Simulation summary

YMg2 [No. 141]; HSE (remark: doubtful: it includes the strain energy of another functional's geometry); E_f: -0.06 eV per atom; vs measured: YMg2 (P63/mmc): formation enthalpy -42.61 kJ/mol (calorimetry)
GaAlTe3 [Cc]; r²SCAN; E_f: -0.47 eV per atom
ordered K0.5Na0.5TlO [No. 8]; HSE; E_f: -0.90 eV per atom
ZnPdLaGe2 [No. 119]; r²SCAN; E_f: -0.77 eV per atom
Cu2ZrSe3 [P21/m]; mBEEF (remark: doubtful: it includes the strain energy of another functional's geometry); E_f: -0.78 eV per atom
ordered WSe0.5Te1.5 [No. 11], atomically thin sheet, 1 layer; revTPSS (remark: doubtful: it includes the strain energy of another functional's geometry); E_f: -0.20 eV per atom
Mo5W4Zr [No. 123]; vdW-DF3-opt2 (remark: doubtful: it includes the strain energy of another functional's geometry); E_f: -0.03 eV per atom
PdMoV2 [No. 123]; vdW-DF3-opt2 (remark: doubtful: it includes the strain energy of another functional's geometry); E_f: -0.12 eV per atom
Sn2RbKS2O [No. 12]; SCAN (remark: doubtful: it includes the strain energy of another functional's geometry); E_f: -1.09 eV per atom
In4Pd2YLa [No. 38]; GGA-PBEsol; E_f: -0.70 eV per atom
Ni2PtB [No. 63]; r²SCAN; E_f: -0.24 eV per atom
CoZrSi [No. 62]; r²SCAN; E_f: -0.83 eV per atom
Ti6Ir7Al16 [Fm-3m]; LAK (remark: doubtful: it includes the strain energy of another functional's geometry); E_f: -0.88 eV per atom
ordered Zr0.5Ti0.5NbSi4 [No. 21]; r²SCAN; E_f: -0.52 eV per atom
Pd3CuSr4 [No. 6]; PET-MAD-S 1.6 (machine-learned potential); E_f: -0.45 eV per atom
Ag3VTe4 [P-43m]; PET-OMAD-S (machine-learned potential); E_f: -0.08 eV per atom
Zn3Ta2NbF18 [Immm]; r²SCAN; E_f: -2.92 eV per atom
RhCuF6 [No. 163]; AM05 (remark: doubtful: it includes the strain energy of another functional's geometry); E_f: -1.47 eV per atom
Pd3Au4Cu [C2/m]; GGA-PBEsol; E_f: -0.09 eV per atom
Au5PdV2 [No. 139]; GGA-PBEsol; E_f: 0.05 eV per atom
SnBa5S6 [No. 12]; r²SCAN; E_f: -2.09 eV per atom
NiRh5 [No. 123]; HSE (remark: doubtful: it includes the strain energy of another functional's geometry); E_f: 0.05 eV per atom
Bi4Ge3O12 [No. 220]; r²SCAN+D3(BJ)-ATM; E_f: -1.63 eV per atom
Ir3Co3Nb2 [No. 69]; r²SCAN+rVV10; E_f: -0.33 eV per atom